r2SCAN run on IrHfGe [Pnma] finished: bulk modulus B = 211 GPa
r2SCAN run on MgCu2GeTe4 [I-42m], (101) face finished: surface energy = 0.42 J m⁻²
Meep, on r²SCAN run on Zr3ScO [Pm-3m] finished: contrast for dense lines and spaces on the mask = 94.1 %, mask ΔBF between two pitches = 14.0 nm
r²SCAN+rVV10 run on CdIn2GeAs4 [I-42m], (102) surface finished: ionization potential (IP) = 5.08 eV
HSE06 run on Cd4MgSe5 [P3m1] finished: net spin moment = 0.00 μB per atom
Boltzmann equation in r²SCAN run on Cd3Se2S [Cc] finished: r2SCAN Boltzmann-transport lattice thermal conductivity anisotropy (highest/lowest direction) at 300 K = 1.14, lattice thermal conductivity along the least conductive direction at 300 K (BTE, r2SCAN) = 6.24 W/m·K, average relative linewidth ⟨Γ/ω⟩ at 300 K from the r2SCAN phonon Boltzmann equation = 2.55 %, r2SCAN direction-averaged lattice thermal conductivity κ_L at 300 K = 6.7 W/m·K
r2SCAN run on WLa6O12 [R-3] finished: bulk modulus B = 132 GPa
r2SCAN run on CdCuCsS2 [Cmme], (131) face finished: surface energy = 0.30 J m⁻²
r²SCAN+U run on V2In2O7 [Fd-3m] (remark: without LO-TO splitting) finished: highest optical phonon frequency at Γ = 780 cm-1
HSE06 run on Y2PbTe4 [Pnma] finished: volume = 34.2 Å³ per atom
r2SCAN run on B20 cobalt monosilicide finished: modulus of rigidity = 133 GPa, Young's modulus E = 337 GPa
Boltzmann equation in r²SCAN+rVV10, with Hg's mass set to 63.9 run on HgGa4Sb4Te [R3m], temperature: 300, mass of: Hg, mass: 63.9 finished: orientation-averaged phonon thermal conductivity at 300 K from the Boltzmann transport equation using r²SCAN and a modified mass for one element = 3.98 W/m·K, largest principal value of the r2SCAN BTE lattice thermal conductivity tensor at 300 K with the mass of one element artificially altered = 4.99 W/m·K, minimum over directions of the lattice thermal conductivity κ_l at 300 K from r2SCAN Boltzmann transport with mass substitution on one element = 1.94 W/m·K, ratio of maximum to minimum directional lattice thermal conductivity at 300 K from the Boltzmann transport equation with r2SCAN and an altered atomic mass for one element = 2.57, direction-averaged κ_L at 300 K without isotope scattering (r2SCAN phonon BTE, modified atomic mass for one element) = 4.02 W/m·K, average frequency-normalised phonon broadening at 300 K from Boltzmann transport in r2SCAN with a modified mass for one element = 2.59 %
r2SCAN run on Hf6ON2 [P-31m], (11-21) surface finished: work function φ = 3.85 eV
r²SCAN+rVV10 run on LiV3O8 [P21/m] finished: volume = 11.0 Å³ per atom; vs observed: volume 11.48 Å³/atom (diffraction)
Eliashberg theory (on r²SCAN's linear response, with PBEsol's spin-orbit correction) run on Hf5Ge3 [P6_3/mcm] finished: γ (r2SCAN, with SOC correction if any) = 8.66 mJ/(mol K²), anisotropic Migdal–Eliashberg critical temperature T_c (r²SCAN, SOC-corrected where applicable) = 0.0 K, EPC constant λ = 0.27, T_c (isotropic Migdal–Eliashberg) = 0.0 K, λ × mean-squared phonon energy from r2SCAN (SOC correction included, if any) = 69 meV², logarithmic average phonon frequency ω_log in r2SCAN, including any spin-orbit correction = 13.8 meV
r2SCAN run on Au2SmSi2 [I4/mmm], wavelength: 450, thickness: 10 finished: yellowness (b*) = -1, C* = 1.1, solar absorptance of a flat surface = 45 %, daylight transmittance at a film thickness of 10 nm = 25 %, energy width of the hyperbolic regime = 0.00 eV, difference in %R between polarizations (λ = 450 nm) = 3 points
r²SCAN+rVV10 run on Cd2Mg2TeSe3 [P-4m2] finished: volume = 28.6 Å³ per atom
HSE06+D3 run on K2Sb4S7 [C2/c] finished: calculated energy gap = 1.85 eV
HSE06 run on AsSeS [C2/m] finished: calculated energy gap = 0.74 eV
r2SCAN run on rocksalt yttrium nitride finished: mass density = 5.83 g/cc, decomposition energy (negative if stable) = -332 meV per atom; vs observed: density 5.89 g/cm³ (X-ray density)
HSE06 run on SrSi6N8 [Imm2] finished: calculated smallest direct band-gap energy E_g,dir = 4.89 eV, calculated energy gap including spin-orbit interaction = 4.47 eV, mass density = 3.48 g/cc, decomposition energy (negative if stable) = -4 meV per atom; vs observed: band gap 3.6 eV (powder, diffuse reflectance edge)
r2SCAN run on Sc2Ge2O7 [P-1] finished: volume = 11.9 Å³ per atom
r2SCAN run on Zn3Co2Tb3 [Cmcm], wavelength: 633, thickness: 10 finished: yellowness (b*) = 4, C* = 4, solar absorptance of a flat surface = 40 %, daylight transmittance at a film thickness of 10 nm = 24 %, energy width of the hyperbolic regime = 0.00 eV, difference in %R between polarizations (λ = 633 nm) = 5 points
r2SCAN run on Cu3Cs3P2 [R-3m] finished: lattice thermal conductivity along the most conductive direction at 300 K (BTE, r2SCAN) = 0.69 W/m·K